Computed values

formula  space group  case  functional  volume per atom [Å3/atom]  observed
Cl1 Lu1 O4 Sb2  P4/mmm, tetragonal  -  MACE-MPA-0 (machine-learned potential)  15.2  -
NbV<sub>2</sub>Si<sub>6</sub>  C222, no. 21  -  r²SCAN  13.2  -
Ga<sub>6</sub>TeSe<sub>2</sub>S<sub>3</sub>  P3m1, no. 156  -  r²SCAN+D4  24.0  -
Ti<sub>4</sub>IrNi<sub>3</sub>  R-3m, no. 166  -0.8% (0001) biaxial strain  r²SCAN  13.7  -
BaCu2O2  I41/amd  +2% uniaxial strain along [100]  GGA-PBEsol  16.2  unstrained BaCu2O2 (I41/amd): volume = 16.48 Å³/atom (diffraction)
MnFe<sub>2</sub>Zn  P4/mmm, no. 123  -  SevenNet-0 (machine-learned potential)  11.7  -
Ti6NiAl  Pm-3  -  PET-OMAD-S (machine-learned potential)  15.2  -
ordered Cd<sub>0.25</sub>Hg<sub>0.75</sub>S  I-42m, no. 121  -  GGA-PBEsol  25.3  -
C<sub>5</sub>H<sub>6</sub>N<sub>2</sub>O<sub>4</sub>  P-1, no. 2  +1% (010) biaxial strain  r²SCAN+D3(BJ)  9.3  unstrained C5H6N2O4 (P-1): volume = 9.88 Å³/atom (293 K, diffraction)
Cd4Hg2SeSTe4  C222  -  r²SCAN  32.5  -
V<sub>7</sub>Co  Im-3m, no. 229  -  HSE  12.5  -
Mg<sub>2</sub>GaVO<sub>6</sub>  R3, no. 146  -  TM  10.0  -
NaBaTiBiO6  F-43m  -  HSE  13.1  -
Cs2Mg2Zn6As3P3  Fmm2  Fmm2 order with 57% unlike pairs  HSE  23.4  -
Fe2Si  P-3m1  spins alternating (11-20) planes  DFT-LDA  10.1  -
Zr2Nb3CrN6  P3m1  spins alternating (0001) planes  r²SCAN  10.9  -
SnZnSe2  P3m1  at 4 GPa  r²SCAN+D3(BJ)  24.8  -
ZrPdSi  Pnma, no. 62  at p = 4 GPa  PET-MAD-S 1.6+D3(BJ) (machine-learned potential)  15.8  -
Nb<sub>2</sub>TaMo<sub>6</sub>  C2/m, no. 12  -  PET-OMat-S (machine-learned potential)  16.5  -
PdCuIn  P-6m2, no. 187  -  PET-OMat-S (machine-learned potential)  16.4  -
CoCu5Pd3  Imm2  at 10 GPa  CHGNet 0.3.0 (machine-learned potential)  12.3  -
C<sub>3</sub>I<sub>3</sub>N<sub>3</sub>  R-3c, no. 167  at p = 3 GPa  PET-OMat-S+D3(BJ) (machine-learned potential)  18.1  -
NbCu<sub>2</sub>Al<sub>6</sub>  Fmmm, no. 69  -  r²SCAN  14.8  -
BaSrMg<sub>2</sub>Si<sub>2</sub>  P4mm, no. 99  -3.6% [100] uniaxial strain  BEEF-vdW  26.7  -